| Formula | System | lab value | Method | Result |
|---|---|---|---|---|
| alpha-quartz SiO2 | - | - | PET-OMAD-S (machine-learned potential) | lowest optical phonon at the zone centre (negative if imaginary) 121.0 cm⁻¹ |
| diamond (C) | under an applied pressure of 4 GPa | C (Fd-3m) at ambient pressure: volume 5.67 Å³/atom (313 K, diffraction) | PBE | volume 5.6 Å³ per atom |
| TiP-type ZrAs | under an applied pressure of 4 GPa | - | PBE | density of states within about 0.2 eV of the Fermi level 0.310 states/eV per atom |
| rocksalt ScAs | under biaxial strain of -2% in the (001) plane | unstrained ScAs (Fm-3m): volume 20.39 Å³/atom (diffraction) | PBE | volume 19.9 Å³ per atom |